Simulation summary

[r²SCAN] tetragonal Pd1 Rh1 [No. 141]: volume = 14.3 Å³ per atom
[GGA-PBEsol] monoclinic Au1 Br2 Cl1 K2 Rb2 [No. 10], +3.6% biaxial strain in the (001) plane: volume = 37.5 Å³ per atom
[HSE] monoclinic Ag1 Au3 Mg2 Zn10 [No. 8]: volume = 16.5 Å³ per atom
[GGA-PBEsol] trigonal Ba1 F6 Mn2 [No. 162]: volume = 16.3 Å³ per atom
[TM] trigonal C4 Si1 Ta2 V1 [No. 156]: volume = 12.3 Å³ per atom
[WC] rhombohedral Al2 Ca1 [No. 166]: volume = 23.5 Å³ per atom [lab value: Al2 Ca1 (Fd-3m): volume 21.49 Å³/atom (diffraction)]
[PET-OMat-S (machine-learned potential)] Ca3Cu2O4Cl2 [I4/mmm], -2% biaxial strain in the (100) plane: volume = 14.5 Å³ per atom
[MACE-MPA-0 (machine-learned potential)] hexagonal lithium gallate [No. 194]: volume = 11.3 Å³ per atom [lab value: LiGaO2 (Pna21): volume 10.75 Å³/atom (diffraction)]
[optB88-vdW] tetragonal pentaborane [No. 107]: volume = 8.7 Å³ per atom [lab value: volume 9.85 Å³/atom (diffraction)]
[GGA-PBEsol] hcp nickel [No. 194]: volume = 10.4 Å³ per atom [lab value: Ni (Fm-3m): volume 10.94 Å³/atom (diffraction)]
[GGA-PBEsol] RbNaMnF5 [Pmmm]: volume = 16.6 Å³ per atom
[GGA-PBEsol] tetragonal Co2 Ir3 [No. 139]: volume = 12.6 Å³ per atom
[SG4] D0a NbNi₃, -1% uniaxial strain along [100]: volume = 11.9 Å³ per atom [lab value: unstrained NbNi3 (Pmmn): volume 12.44 Å³/atom (diffraction)]
[GGA-PBEsol] Mn3FeSn2F12 [C2]: volume = 14.7 Å³ per atom
[GGA-PBEsol] tetragonal B1 Sb2 Sc4 [No. 139], -2% biaxial strain in the (100) plane: volume = 20.5 Å³ per atom
[HSEsol] orthorhombic Co5 Ni1 [No. 65]: volume = 10.9 Å³ per atom
[sX-LDA] tetragonal Ac2 Mg1 O4 [No. 139]: volume = 13.8 Å³ per atom
[PET-OMat-S (machine-learned potential)] NdMgPO [R-3m]: volume = 19.2 Å³ per atom
[HSEsol] RhNiCu3Al5 [P4mm], -2% biaxial strain in the (100) plane: volume = 12.5 Å³ per atom
[rVV10] orthorhombic tantalum ditelluride [No. 42]: volume = 28.5 Å³ per atom [lab value: TaTe2 (C2/m): volume 26.32 Å³/atom (diffraction)]
[rev-vdW-DF2] orthorhombic Bi3 Co1 Mn1 [No. 65]: volume = 23.5 Å³ per atom
[r²SCAN] B2 rhodium aluminide [No. 221], +2% biaxial strain in the (110) plane: volume = 13.5 Å³ per atom
[PET-OMAD-S (machine-learned potential)] monoclinic Al5 In1 Sb6 [No. 6], +1% biaxial strain in the (001) plane: volume = 30.4 Å³ per atom
[EAM (force field)] Zr2TiCo3Cu6 [Fmmm], -1.6% biaxial strain in the (001) plane (remark: doubtful: it relaxed to a cell whose proportions differ from the given one's by over 8%): volume = 13.1 Å³ per atom